DFT-r2SCAN run on Sr7Pb3N2 (strontium lead nitride) (Cmmm), (1 0 0) surface plane finished: WF = 2.73 eV
DFT-r2SCAN run on AlB2-type thorium disilicide, (10-11) surface plane finished: surface energy = 0.97 J/m²
DFT-r2SCAN run on SrSi6N8 (Imm2) finished: bulk elastic modulus = 162 GPa
r2SCAN+DMFT at 600 K with no U on the anions, paramagnetic, at long wavelengths run on K2V3O8 fresnoite finished: n(ω→0) from DMFT = 2.039
DFT-r2SCAN run on LiSmTe2 (lithium samarium telluride) (R-3m) (remark: 4f levels left out) finished: calculated E_gap = 1.18 eV
HSE06+D3 run on InS (R3m) finished: average volume per atom = 25.4 Å^3/atom; vs measured: InS (Pnnm): volume 23.29 Å³/atom (diffraction)
r2SCAN+rVV10 run on Bi (Im-3m) finished: bulk elastic modulus = 59 GPa; vs measured: Bi (R-3m): bulk modulus 31.5 GPa (300 K)
DFT-r2SCAN run on RbCd4As3 (rubidium cadmium arsenide) (R-3m), (10-14) surface plane finished: ionization potential = 3.78 eV